According to DFT (r2SCAN), Ni2CoCuSn4 intermetallic (#164) has an E_form of -0.1 eV atom⁻¹.
At the r2SCAN+D3(BJ)-ATM level, Zr4C3O (#166) shows an E_form of -1.6 eV atom⁻¹.
At the rev-vdW-DF2 level, Ta4SiC5 (#160) shows an E_form of 0.4 eV atom⁻¹.
At the MACE-MPA-0 (machine-learned potential) level, the barium tantalum titanium oxide Ba2TaTiO6 (#123) shows an E_form of -3.2 eV atom⁻¹.
At the rMS-RPBEl level, Sc3Ga intermetallic (#221) shows an E_form of -0.3 eV atom⁻¹.
At the DFT-PBEsol level, Co5AgCu (I4mm) shows an E_form of 0.2 eV atom⁻¹.
At the DFT (r2SCAN) level, rutile tantalum dioxide (#136) shows an E_form of -2.8 eV atom⁻¹.
At the AM05 level, the lead platinum nitride PbPtN (#131) (remark: doubtful: it includes the strain energy of another functional's geometry) shows an E_form of 0.4 eV atom⁻¹.
At the PET-OMat-S (machine-learned potential) level, Fe3Co6Ni2Pd4 intermetallic (#8) (Cm ordering, 67% unlike pairs) shows an E_form of 0.1 eV atom⁻¹.
At the MACE-MPA-0 (machine-learned potential) level, Co2Ni3Cu2Al7 intermetallic (#38) shows an E_form of -0.5 eV atom⁻¹.
At the hybrid DFT (HSE06) level, B3AlN3Sb (#6) (remark: doubtful: it includes the strain energy of another functional's geometry) shows an E_form of -0.3 eV atom⁻¹.
According to DFT (r2SCAN), Mg6SnSiNF (#216) has an E_form of -0.8 eV atom⁻¹.
At the MS-PBEl level, Ba2Cd2As2O (#139) (remark: doubtful: it includes the strain energy of another functional's geometry) shows an E_form of -0.9 eV atom⁻¹.
According to rSCAN, Ta4Se3S5 (#8) (Cm ordering, 58% unlike pairs) (remark: doubtful: it includes the strain energy of another functional's geometry) has an E_form of -1.1 eV atom⁻¹.
According to MS0, the calcium manganese molybdenum oxide Ca2MnMoO6 (#87) (remark: doubtful: it includes the strain energy of another functional's geometry) has an E_form of -2.6 eV atom⁻¹.
According to hybrid DFT (HSE06), InSiO3 (#162) has an E_form of -2.0 eV atom⁻¹.
At the DFT-PBEsol level, the platinum cobalt nickel germanide PtCo2NiGe4 (#6) shows an E_form of -0.4 eV atom⁻¹.
According to RPA@PBEsol, NiCo6Pt intermetallic (#187) (remark: doubtful: it includes the strain energy of another functional's geometry) has an E_form of -0.1 eV atom⁻¹.
According to MACE-MPA-0 (machine-learned potential), Lu2AsTe (#194) has an E_form of -1.4 eV atom⁻¹.
At the WC level, ZrFe2Sn intermetallic (#225) shows an E_form of -0.3 eV atom⁻¹.
At the MACE-MPA-0+D3(BJ) (machine-learned potential) level, Sr2CuZn2Sb3 (P63/mmc) shows an E_form of -0.5 eV atom⁻¹.
At the SevenNet-l3i5 (machine-learned potential) level, CoPt3Cu4 intermetallic (#12) shows an E_form of -0.1 eV atom⁻¹.
According to DFT-PBEsol, the potassium nickel hydride K2NiH4 (#139) has an E_form of -0.2 eV atom⁻¹.
At the DFT-PBEsol level, Li2TlAsI6 (#148) shows an E_form of -0.9 eV atom⁻¹.
At the optPBE-vdW level, M'-yttrium tantalate (remark: doubtful: it includes the strain energy of another functional's geometry) shows an E_form of -3.5 eV atom⁻¹. As measured, it has a formation enthalpy of -2067 kJ/mol (M' monoclinic, powder, 298 K, oxide melt solution calorimetry with literature oxide enthalpies).
According to SevenNet-0 (machine-learned potential), CoAgCu5 intermetallic (#160) has an E_form of 0.1 eV atom⁻¹.
According to DFT (LDA), Nb2Sn (I4/mmm) has an E_form of -0.2 eV atom⁻¹.
At the vdW-DF-cx level, Fe3Pt2PdNi6 intermetallic (#25) (remark: doubtful: it includes the strain energy of another functional's geometry) shows an E_form of -0.1 eV atom⁻¹.
According to WC, the ruthenium hafnium vanadium nitride Ru2HfVN4 (#160) (remark: doubtful: it includes the strain energy of another functional's geometry) has an E_form of -0.7 eV atom⁻¹.
According to MACE-MPA-0 (machine-learned potential), Ni3AgCu2In2 (R3m) has an E_form of 0.0 eV atom⁻¹.
At the DFT (r2SCAN) level, AlZnSbO (P4/nmm) shows an E_form of -1.0 eV atom⁻¹.
At the TM level, the silver bismuth selenide Ag3BiSe4 (#7) (remark: doubtful: it includes the strain energy of another functional's geometry) shows an E_form of 0.1 eV atom⁻¹.